First-principles data

DFT-r2SCAN gives La2PdZnO6 (space group R-3) a harmonic mean of the directional hole effective masses of 2.408 m0.
PBEsol+D3(BJ) predicts that Ag2S (space group Cmcm) (remark: doubtful) has a harmonic mean of the directional hole effective masses of 0.515 m0. Measurements on Ag2S (β) find a hole mass of 0.23 m_e.
DFT-PBEsol gives alpha-Zn2V2O7 (remark: doubtful) a harmonic mean of the directional hole effective masses of 2.049 m0.
AM05 predicts that Ca3V2O8 (space group C2) has a harmonic mean of the directional hole effective masses of 2.259 m0.
rVV10 gives triclinic C6H5IN2 (space group No. 2) (remark: doubtful) a harmonic mean of the directional hole effective masses of 2.867 m0.
DFT-PBEsol predicts that trigonal Pb3SeTe2 (space group No. 164) (remark: doubtful) has a harmonic mean of the directional hole effective masses of 0.103 m0.
r2SCAN+D3(BJ) predicts that SnS2 (space group R-3m) (at 1 GPa) (remark: doubtful) has a harmonic mean of the directional hole effective masses of 0.698 m0.
DFT-r2SCAN gives Na3LaCl6 (space group R3) (remark: doubtful) a harmonic mean of the directional hole effective masses of 4.764 m0.
DFT-r2SCAN predicts that rhombohedral C4Si (space group No. 160) (-1.2% uniaxial strain along [0001]) has a harmonic mean of the directional hole effective masses of 0.516 m0, a strain-induced change in total energy of 3.036 meV atom⁻¹ and a tension-positive uniaxial stress of -10.56 GPa.
TM predicts that IrSbTe (space group P213) (+1% biaxial strain in the (111) plane) has a harmonic mean of the directional hole effective masses of 0.275 m0.
DFT-PBEsol predicts that cubic NaNbO3 (space group No. 221) (at 2 GPa) (remark: doubtful) has a harmonic mean of the directional hole effective masses of 1.580 m0.
DFT-PBEsol predicts that tetragonal K3Mg2F7 (space group No. 139) (-3% biaxial strain in the (001) plane, other dimensions held) has a harmonic mean of the directional hole effective masses of 3.197 m0, a strain-induced change in total energy of 14.39 meV atom⁻¹ and an average in-plane stress (tensile positive) of -5.380 GPa.
DFT-PBEsol gives GeSe2 (space group I-42d) a harmonic mean of the directional hole effective masses of 0.386 m0.
DFT-PBEsol gives orthorhombic Sc3InGaN5 (space group No. 44) (-4.5% biaxial strain in the (001) plane) a harmonic mean of the directional hole effective masses of 0.442 m0, a strain-induced change in total energy of 68.62 meV atom⁻¹ and an average in-plane stress (tensile positive) of -22.86 GPa.
r2SCAN+D3(BJ) predicts that hexagonal AgCN (space group No. 183) (remark: doubtful: it relaxed to a cell whose proportions differ from the given one's by over 8%) has a harmonic mean of the directional hole effective masses of 1.262 m0 and a median of the energy distribution of optical transitions of 6.176 eV.
OFR2 gives monoclinic BeCd3Zn6S10 (space group No. 6) a harmonic mean of the directional hole effective masses of 0.583 m0.
r2SCAN+D3(BJ) gives monoclinic C6H4N2Se (space group No. 14) (at 6 GPa) (remark: doubtful: two programs disagree under rVV10) a harmonic mean of the directional hole effective masses of 2.880 m0.
r2SCAN+rVV10 predicts that monoclinic AlNbO4 (space group C2/m) (+0.8% uniaxial strain along [010]) (remark: doubtful) has a harmonic mean of the directional hole effective masses of 2.974 m0.
HLE17 gives Ba3ZnP2O (space group P4/mmm) (at 3 GPa) a harmonic mean of the directional hole effective masses of 0.484 m0.
DFT-r2SCAN gives tetragonal Li2BaSiO4 (space group No. 121) (+2% biaxial strain in the (100) plane) (remark: doubtful) a harmonic mean of the directional hole effective masses of 1.299 m0.
DFT-PBEsol gives cubic PbTiO3 (space group Pm-3m) a harmonic mean of the directional hole effective masses of 0.410 m0.
BEEF-vdW predicts that Cs2TiCl4IBr (space group I4mm) has a harmonic mean of the directional hole effective masses of 1.092 m0.
rVV10 predicts that triclinic C7H8O2Se (space group No. 2) (remark: doubtful) has a harmonic mean of the directional hole effective masses of 2.799 m0.
DFT-PBEsol predicts that wurtzite InP (space group P63mc) (+0.75% shear strain between [0001] and [1-100]) has a harmonic mean of the directional hole effective masses of 0.148 m0, a strain-induced change in total energy of 0.112 meV atom⁻¹ and a shear stress of 0.200 GPa. In experiments on InP (P63mc), the hole mass is 0.25 m_e (nanostructure, in the basal plane, magneto-photoluminescence up to 29 T).
optB88-vdW gives Sc2Bi2Sb2S9 (space group Cm) a harmonic mean of the directional hole effective masses of 0.512 m0.
DFT-PBEsol predicts that rhombohedral Sc3GaAl3P7 (space group No. 160) has a harmonic mean of the directional hole effective masses of 0.456 m0.
DFT (LDA) gives monoclinic TeAsI (space group No. 5) a harmonic mean of the directional hole effective masses of 0.608 m0.
r2SCAN+SOC gives rhombohedral RbPbI3 (space group No. 167) a harmonic mean of the directional hole effective masses of 0.209 m0.
optB88-vdW gives rhombohedral B7P4Sb3 (space group No. 160) a harmonic mean of the directional hole effective masses of 0.322 m0.
DFT-r2SCAN predicts that tetragonal Ca4Ti3O10 (space group No. 139) (at 20 GPa) has a harmonic mean of the directional hole effective masses of 1.223 m0.
HSE06+D3 gives orthorhombic ScHTeSe (space group No. 36) (remark: doubtful) a harmonic mean of the directional hole effective masses of 0.344 m0.
DFT-PBEsol gives hexagonal AuRhO2 (space group No. 194) (remark: doubtful: the gap is so narrow that the bands may be inverted) a harmonic mean of the directional hole effective masses of 3.427 m0.